Calculated properties

tungsten molybdenum oxide WMoO6 (Imma), (100)-plane biaxial strain: -0.5% | SCAN | computed smallest direct gap: 0.463 eV
Zn2SSe (P3m1), +4.5% [11-20] uniaxial strain | revTPSS | computed smallest direct gap: 1.434 eV
barium calcium titanium oxide Ba2CaTi3O9 (P4/mmm), (001)-plane biaxial strain: +1% | PBE | computed smallest direct gap: 2.009 eV
ScSiGeNbO8 (I-4m2) | WC | computed smallest direct gap: 3.319 eV
wurtzite CuI (P63mc) | WC | computed smallest direct gap: 1.164 eV; vs lab value: CuI (F-43m): band gap = 3.12 eV
gallium aluminum nitride GaAlN2 (Pmn21), -2.4% [100] uniaxial strain | HSE06@PBE | computed smallest direct gap: 3.974 eV
tetragonal barium titanium oxide, (100)-plane biaxial strain: +1.5% | B3LYP | computed smallest direct gap: 3.971 eV; vs lab value: unstrained BaTiO3 (tetragonal, P4mm): smallest direct gap = 3.05 eV (single crystal, 298 K, from k^2 extrapolation, optical absorption edge)
Cs2GeCl3I3 (R3m), uniaxial strain ∥ [0001]: +1.5%, transverse dimensions constant | PBEsol | computed smallest direct gap: 0.247 eV
In2Ga3Al3N8 (Pm) | PBEsol | computed smallest direct gap: 1.438 eV
yttrium scandium aluminum nitride YScAl2N4 (P4/mmm) | revPBE | computed smallest direct gap: 0.524 eV
strontium hafnium lead oxide Sr2HfPbO6 (Amm2) | HSE06@PBE | computed smallest direct gap: 3.065 eV
Mg2SnGeO6 (R3), under an applied pressure of 4 GPa | PBE+D3 | computed smallest direct gap: 3.532 eV
Pb2ZrSnO6 (R3m), -0.8% biaxial strain in the (0001) plane | GLLB-SC | computed smallest direct gap: 5.163 eV
zirconium titanate (P-4m2) | r2SCAN | computed smallest direct gap: 2.933 eV; vs lab value: ZrTiO4 (alloy, Pbcn): band gap = 3.65 eV (diffuse reflectance at room temperature)
CsBiNb2O7 (P4/mmm) | HSE06@PBE | computed smallest direct gap: 4.091 eV
LiOH (P4/nmm), +2% biaxial strain in the (001) plane, other dimensions held | GW (G₀W₀@PBE) | computed smallest direct gap: 7.345 eV